Q: What does hybrid DFT (HSE06) give for ZnIn2SnO6 [R3]?
A: The calculated minimum direct band gap is 2.97 eV and the calculated Eg (with SOC) is 2.95 eV.

Task: estimate the hybrid DFT (HSE06) result for cubic Mg2Ge.
Answer: calculated minimum direct band gap 1.72 eV, theoretical density 3.10 g/cm3 and energy above the lowest-energy combination of other phases -74 meV per atom
Experimentally, Mg2Ge (Fm-3m) has a smallest direct gap of 1.64 eV (antifluorite, E0 transition at k = 0, tentative assignment, electroreflectance) and a density of 3.086 g/cm³.

Task: estimate the r2SCAN+rVV10 result for zinc-blende GaSb.
Answer: calculated minimum direct band gap 0.52 eV
As measured, it has a band gap of 0.68 eV (zinc-blende, direct).

Q: What does hybrid DFT (HSE06) give for Ra8Bi4O17 [Cm]?
A: The calculated minimum direct band gap is 1.95 eV.

Task: estimate the hybrid DFT (HSE06) result for K3Ag3Sb2 [R-3m].
Answer: calculated minimum direct band gap 1.66 eV

Q: What does hybrid DFT (HSE06) give for Sr3AlN3 [P6_3/m]?
A: The calculated minimum direct band gap is 1.41 eV and the calculated Eg (with SOC) is 1.37 eV.

Task: estimate the hybrid DFT (HSE06) result for Sc2OSe2 [C2/m].
Answer: calculated minimum direct band gap 2.48 eV

Q: What does hybrid DFT (HSE06) give for Al2VO5 [Cmcm]?
A: The calculated minimum direct band gap is 2.25 eV.

Q: What does hybrid DFT (HSE06) give for PdSeS [P212121]?
A: The calculated minimum direct band gap is 1.30 eV.
As measured, PdSeS (alloy, Pbca) has a band gap of 0.65 eV.

Q: What does hybrid DFT (HSE06) give for Mg2GaSbO6 [R3]?
A: The calculated minimum direct band gap is 5.25 eV and the calculated Eg (with SOC) is 5.06 eV.

Q: What does hybrid DFT (HSE06) give for TlAuS2 [P4/mbm]?
A: The calculated minimum direct band gap is 1.43 eV, the theoretical density is 7.47 g/cm3 and the energy above the lowest-energy combination of other phases is 45 meV per atom.

Task: estimate the hybrid DFT (HSE06) result for Ag2NiCl4 [Imma].
Answer: calculated minimum direct band gap 3.04 eV, theoretical density 4.26 g/cm3 and energy above the lowest-energy combination of other phases 37 meV per atom

Task: estimate the hybrid DFT (HSE06) result for Ba2CaB6O12 [R-3].
Answer: calculated minimum direct band gap 7.17 eV

Q: What does hybrid DFT (HSE06) give for Li2SrCl4 [I-42d]?
A: The calculated minimum direct band gap is 6.86 eV and the calculated Eg (with SOC) is 6.84 eV.

Q: What does hybrid DFT (HSE06) give for Ba2GeTe2Se2 [P2_1/m]?
A: The calculated minimum direct band gap is 1.57 eV.

Q: What does DFT (r2SCAN) give for Sb2O5 [C2/c]?
A: The calculated minimum direct band gap is 1.40 eV.

Q: What does r2SCANh give for beta-SbO2?
A: The calculated minimum direct band gap is 3.67 eV, the theoretical density is 6.67 g/cm3 and the energy above the lowest-energy combination of other phases is -85 meV per atom.
In experiments on SbO2 (orthorhombic, Pna21), the density is 6.64 g/cm³ (298 K). In experiments on SbO2 (Pna21), the band gap is 3.26 eV (powder, UV-vis absorption at room temperature).

Q: What does hybrid DFT (HSE06) give for MgGaAlTe4 [I-4]?
A: The calculated minimum direct band gap is 2.49 eV.

Q: What does r2SCAN+U give for MnGa2F6 [C2/c]?
A: The calculated minimum direct band gap is 4.31 eV.

Task: estimate the hybrid DFT (HSE06) result for CuMgInTe3 [Cm].
Answer: calculated minimum direct band gap 1.41 eV and calculated Eg (with SOC) 1.22 eV

Q: What does r2SCAN+U give for LiTiVO4 [Imma]?
A: The calculated minimum direct band gap is 1.14 eV.

Q: What does HSEsol give for PtGeSe [Pca2_1]?
A: The calculated minimum direct band gap is 1.54 eV, the calculated Eg (with SOC) is 1.00 eV, the theoretical density is 10.74 g/cm3 and the energy above the lowest-energy combination of other phases is -204 meV per atom.
In the lab, it shows a density of 10.52 g/cm³ (orthorhombic, X-ray density).

Q: What does hybrid DFT (HSE06) give for Cs2(N3)Cl [P4/mbm]?
A: The calculated minimum direct band gap is 5.17 eV.

Task: estimate the hybrid DFT (HSE06) result for BaAg2SiS4 [I222].
Answer: calculated minimum direct band gap 2.28 eV
As measured, BaAg2SiS4 (I-42m) has a smallest direct gap of 2.7 eV (powder, diffuse reflectance).

Q: What does hybrid DFT (HSE06) give for BaMgF4 [Cmcm]?
A: The calculated minimum direct band gap is 9.54 eV.
Measurements on BaMgF4 (Cmc21) find an optical gap of 9.5 eV (absorption onset from transmission and excitation spectra).

Task: estimate the hybrid DFT (HSE06) result for 3R-AgInO2.
Answer: calculated minimum direct band gap 2.52 eV
Experimentally, it has a smallest direct gap of 3.0 eV (3-layer polytype, powder, diffuse reflectance).

Task: estimate the hybrid DFT (HSE06) result for AgBr2Cl [P21/m].
Answer: calculated minimum direct band gap 1.86 eV

Q: What does hybrid DFT (HSE06) give for Zn2Al2S5 [P2_1]?
A: The calculated minimum direct band gap is 4.31 eV.

Task: estimate the hybrid DFT (HSE06) result for Mg6TiO8 [Fm-3m].
Answer: calculated minimum direct band gap 5.51 eV

Task: estimate the hybrid DFT (HSE06) result for Al2AsP [I-42d].
Answer: calculated minimum direct band gap 2.14 eV

Task: estimate the hybrid DFT (HSE06) result for Sr3Y4O9 [R3].
Answer: calculated minimum direct band gap 5.01 eV

Task: estimate the hybrid DFT (HSE06) result for Si2BP [I-42d].
Answer: calculated minimum direct band gap 0.94 eV